First-principles data

LDA predicts that a sheet of HfTe2I2 has an ionization potential of 5.51 eV.
PBEsol predicts that monoclinic PbSO3 (P2_1/m, no. 11) has a lowest optical phonon frequency at Γ (imaginary shown as negative) of 52.11 cm-1, an orientationally averaged electronic relative permittivity εr,∞ of 4.565 and a n∞ (orientational average) of 2.137. In experiments on it, the refractive index is 2.052 (at 589 nm, immersion liquids).
PET-OMat-S (machine-learned potential) predicts that orthorhombic Hf2RhGa (Pmmm, no. 47) has a Hill-averaged shear modulus GH of 28.36 GPa, a Hill-averaged Young's modulus of 79.59 GPa, an isotropic Poisson ratio (VRH) of 0.403, a vL (polycrystal) of 3.778 km/s, an aggregate shear-wave velocity VS of 1.520 km/s and an elastic Debye temperature θD of 195.9 K.
SevenNet-0 (machine-learned potential) predicts that monoclinic In3GaN4 (Cm, no. 8) (Cm configuration, 46% heteroatomic pairs) has a mean atomic volume of 14.9 Å³/atom.
PET-OMat-S (machine-learned potential) gives hexagonal TiCrAlC (P6_3mc, no. 186) a lowest optical phonon frequency at Γ (imaginary shown as negative) of 97.84 cm-1.
GW (G0W0@PBE) predicts that tetragonal C3Si (P-4m2, no. 115) has a calculated minimum direct band gap of 2.731 eV.
LDA predicts that a 2D form of HfSSe (biaxial in-plane strain ε = +1.5%) has a hole effective mass (harmonic mean over directions) of 0.188 m_0, a strain energy Es of 4.616 meV atom⁻¹ and an average in-plane stress σ2D (+ tensile, − compressive) of 1.347 N/m.
PBE predicts that tetragonal La2VCrO6 (P4/mmm, no. 123) has a mean atomic volume of 11.9 Å³/atom.
LDA gives a 2D form of NbMoS4 a DOS near EF (about ±0.2 eV) of 0.491 states/eV per atom.
PBEsol gives trigonal MgZn3S4 (P3m1, no. 156) a static dielectric constant κ of 8.4.
PBE predicts that rhombohedral MgGeN2 (R3m, no. 160) ((0001) biaxial strain, ε = -1%) has an εzz (z normal to the (0001) plane) of 0.374 %.
TPSS gives tetragonal LaIn2Sn (P4/mmm, no. 123) (+1.5% equibiaxial strain in (110), other strain components zero) a calculated bandgap of 0.00 eV.
PBE predicts that monoclinic Mo2CoS4 (C2/m, no. 12) ((010) biaxial strain, ε = -0.75%) has a longest Mo bond length in the first coordination shell of 2.961 angstrom and an εzz (z normal to the (010) plane) of 0.487 %.
PBEsol predicts that orthorhombic AsNbO4 (Pna2_1, no. 33) (uniaxial [001] strain of +2.4%) has a hole effective mass (harmonic mean over directions) of 4.488 m_0, a strain energy Es of 3.304 meV atom⁻¹ and an applied uniaxial stress (σ > 0 for tension) of 3.456 GPa.
r2SCAN gives cubic CdGa2S4 (Fd-3m, no. 227) (uniaxial [001] strain of +2.4%) a D_calc of 4.448 g cm⁻³, a mean nearest-neighbour (NN) spacing of 2.465 angstrom, a minimum distance from S to its nearest neighbors of 2.458 angstrom, a longest S bond length in the first coordination shell of 2.510 angstrom and an average lateral strain of -1.022 %. As measured, unstrained CdGa2S4 (defect chalcopyrite, I-4) has a density of 4.03 g/cm³.
PBE+D3(BJ) predicts that hexagonal WMo3Se8 (P-6m2, no. 187) (uniaxial [1-100] strain of -1%) has a calculated bandgap of 0.76 eV.
MACE-MPA-0+D3(BJ) (machine-learned potential) gives alpha-quartz BeF2 ((0001) biaxial strain, ε = -0.75%) a lowest optical phonon frequency at Γ (imaginary shown as negative) of 91.84 cm-1.
PBEsol predicts that orthorhombic MoMn (Cmmm, no. 65) (uniaxial [100] strain of +1%) has a lattice parameter a of 3.101 angstrom, a length of lattice vector b of 4.219 angstrom, a c of 4.050 angstrom, a D_calc of 9.457 g cm⁻³, a mean nearest-neighbour (NN) spacing of 2.550 angstrom and a minimum distance from Mn to its nearest neighbors of 2.550 angstrom.
PBE+D3(BJ) predicts that AsF5 (I4/m) (-0.8% biaxial strain in the (001) plane) has a c of 3.858 angstrom, a D_calc of 3.481 g cm⁻³, a mean nearest-neighbour (NN) spacing of 1.761 angstrom, a minimum distance from As to its nearest neighbors of 1.728 angstrom, a longest As bond length in the first coordination shell of 1.929 angstrom and an εzz (z normal to the (001) plane) of 0.052 %.
r2SCAN+rVV10 gives B2 RuAl (Pm-3m) a mean atomic volume of 13.2 Å³/atom. As measured, RuAl (Pm-3m) has a volume of 13.39 Å³/atom (diffraction).
LDA gives tetragonal LuScGaN3 (I4mm, no. 107) (remark: doubtful: the gap is so narrow that the bands may be crossed or inverted) a calculated minimum direct band gap of 0.198 eV.
RPBE+D3 predicts that a 2D form of Sb3GaSe4Te2 (biaxial in-plane strain ε = +1.5%) (remark: doubtful) has an ionization potential of 4.77 eV.
PET-MAD-S 1.6 (machine-learned potential) predicts that hexagonal YAgGe (P-62m, no. 189) has a C44 of 57.55 GPa, an isotropic Poisson ratio (VRH) of 0.254, a vL (polycrystal) of 4.548 km/s, an aggregate shear-wave velocity VS of 2.611 km/s and an elastic Debye temperature θD of 314.6 K.
PBE gives zinc-blende ZnSe (F-43m, no. 216) ((001) biaxial strain, ε = +3%) a strain energy Es of 8.899 meV atom⁻¹ and a mean in-plane stress σ∥ (positive = tensile) of 1.859 GPa.